CsBa$_{2}$SnS$_{4}$Cl (P2$_{1}$/c, monoclinic) by r2SCAN meta-GGA => a 10.072 Å, unit cell dimension b 8.925 Å, c lattice constant 12.699 Å, lattice angle β 90.85 deg
fluorite-type barium difluoride by BLYP => electronic dielectric constant 2.28 [measured: electronic permittivity = 2.157 (fluorite, 80 K)]
antimony sulfide bromide (Pnma, orthorhombic) by r2SCAN meta-GGA => cohesive energy 2.78 eV atom⁻¹
B1 lithium chloride, geometry: r2SCAN by HSE06 hybrid DFT => computed E$_{g}$ (direct) 7.78 eV [measured: band gap = 9.4 eV]
fcc yttrium(II) hydride by r2SCAN meta-GGA => a 5.201 Å [measured: a = 5.203 Å (CaF2 type)]
LuAg2 (I4/mmm) by r2SCAN meta-GGA => formation enthalpy -0.31 eV atom⁻¹
NaLiHSiB$_{3}$O$_{8}$ (P2$_{1}$/c, monoclinic) by r²SCAN+D3 => bulk modulus K 58 GPa
scheelite-type lead tungsten oxide (I4$_{1}$/a, tetragonal), geometry: r2SCAN by G0W0 from HSE06 => computed E$_{g}$ (direct) 5.44 eV [measured: band gap = 3.9 eV (scheelite)]
Li$_{2}$MoO$_{3}$(TeO$_{3}$) (P2$_{1}$/c, monoclinic) by LAK => computed E$_{g}$ (direct) 3.51 eV
L12 FeNi$_{3}$ by PBE+D3 => spin magnetic moment μ$_{S}$ on the iron atom 2.87 Bohr magnetons, spin magnetic moment μ$_{S}$ on the nickel atom 0.68 Bohr magnetons [measured: ordered moment = 2.97 μB (Cu3Au type (L1_2), for Fe, 298 K, neutron diffraction and magnetization), ordered moment = 0.65 μB (for Ni, neutron diffraction)]
V$_{2}$CAs MAX phase by rev-vdW-DF2 => a 3.098 Å, c lattice constant 11.329 Å [measured: a = 3.11, c = 11.3 Å (MAX phase)]
zinc-blende InP (F-43m) by HSEsol => electronic dielectric constant 9.19 [measured: electronic permittivity = 9.6 (cubic)]
A15 Nb$_{3}$Ir by AM05 => cell volume per atom 16.6 Å³/atom [measured: volume = 16.92 Å³/atom (diffraction)]
Fe$_{4}$O$_{5}$ (Cmcm, orthorhombic) by DFT (PBEsol) => cell volume per atom 9.4 Å³/atom [measured: volume = 9.94 Å³/atom (diffraction)]
omeiite (OsAs2) (Pnnm) by RPBE => cell volume per atom 17.7 Å³/atom [measured: volume = 16.82 Å³/atom (diffraction)]
Cs$_{2}$PdSe$_{8}$ (I4$_{1}$/acd, tetragonal) by vdW-DF-cx => formation enthalpy -0.49 eV atom⁻¹
Ba$_{2}$BiInSe$_{5}$ (Cmc2$_{1}$, orthorhombic) by HSE06 hybrid DFT => formation enthalpy -1.37 eV atom⁻¹
caesium silver bismuth bromide double perovskite by DFT-LDA => second-order elastic constant C$_{33}$ 59.1 GPa, second-order elastic constant C$_{44}$ 7.7 GPa, second-order elastic constant C$_{66}$ 7.7 GPa [measured: C44 = 10.1 GPa (single crystal, 293 K, Brillouin light scattering)]
gadolinium gallium garnet (GGG) by HSEsol => effective isotropic shear modulus μ 91.1 GPa, E$_{iso}$ 234 GPa, polycrystalline Poisson's ratio ν 0.287, second-order elastic constant C$_{11}$ 301 GPa, second-order elastic constant C$_{12}$ 124 GPa, second-order elastic constant C$_{13}$ 124 GPa [measured: shear modulus = 88 GPa (garnet, single crystal, average from measured elastic constants, Brillouin scattering), Young's modulus = 222 GPa (garnet), Poisson's ratio = 0.28 (garnet, single crystal, average from measured elastic constants, Brillouin scattering), C11 = 287.03 GPa (garnet, single crystal, 293 K), C12 = 116.01 GPa (garnet, single crystal, 293 K)]
Tl$_{2}$CdSnSe$_{4}$ (I$\bar{4}$2m, tetragonal) by PBE0 => computed electronic band gap 1.88 eV [measured: band gap = 1.39 eV (optical)]
monoclinic tungstia (P2$_{1}$/c, monoclinic) by r²SCAN, corrected for spin-orbit coupling => formation enthalpy -2.30 eV atom⁻¹ [measured: formation enthalpy = -842.9 kJ/mol]
CsSc(SeO$_{3}$)$_{2}$ (Pnma, orthorhombic) by MS2 => computed electronic band gap 4.71 eV [measured: optical gap = 5.2 eV (298 K, UV-vis diffuse reflectance)]
HfMo$_{2}$ (Fd$\bar{3}$m, cubic) by HSE06 hybrid DFT => formation enthalpy -0.14 eV atom⁻¹ [measured: formation enthalpy = -19.2 kJ/mol (powder, high-temperature direct synthesis calorimetry)]
rock-salt germanium(II) telluride by HSE06, corrected for spin-orbit coupling => computed electronic band gap 0.30 eV [measured: GeTe (R3m): optical gap = 0.8 eV (crystalline, approximate absorption edge, probably Burstein-shifted above the true gap)]
MnAl2O4 spinel (Fd-3m) by r²SCAN+D4 => formation enthalpy -2.99 eV atom⁻¹ [measured: formation enthalpy = -2104.6 kJ/mol (298 K)]
antifluorite sodium monosulfide by HSE06 hybrid DFT => cell volume per atom 23.1 Å³/atom [measured: volume = 23.39 Å³/atom (diffraction)]
2H-zinc monosulfide by HSE06+D3 => effective isotropic shear modulus μ 34.2 GPa, E$_{iso}$ 90.0 GPa, polycrystalline Poisson's ratio ν 0.316, second-order elastic constant C$_{11}$ 130 GPa, second-order elastic constant C$_{12}$ 63.3 GPa, second-order elastic constant C$_{13}$ 48.7 GPa [measured: shear modulus = 33.3 GPa (single crystal), Young's modulus = 87.3 GPa (single crystal), Poisson's ratio = 0.31 (single crystal), C11 = 122 GPa (single crystal, ultrasonic), C12 = 60 GPa (single crystal, ultrasonic), C13 = 50.9 GPa]
K$_{3}$Ta$_{2}$AsSe$_{11}$ (Cc, monoclinic) by optB88-vdW => a 14.983 Å, unit cell dimension b 12.969 Å, c lattice constant 9.956 Å, lattice angle β 100.31 deg
WTe2 (Pmn21) by HSEsol => cell volume per atom 26.2 Å³/atom
natalyite (NaVSi$_{2}$O$_{6}$) by LAK => formation enthalpy -2.87 eV atom⁻¹
InCl3 (C2/m), on the r2SCAN+rVV10 structure by diffusion Monte Carlo => cohesive energy 3.04 eV atom⁻¹ [measured: cohesive energy = 2.92 eV per atom (heats of formation)]
strontium magnesium tetrafluoride (P2$_{1}$, monoclinic) by RPBE => a 8.064 Å, unit cell dimension b 5.731 Å, c lattice constant 8.014 Å, lattice angle β 104.46 deg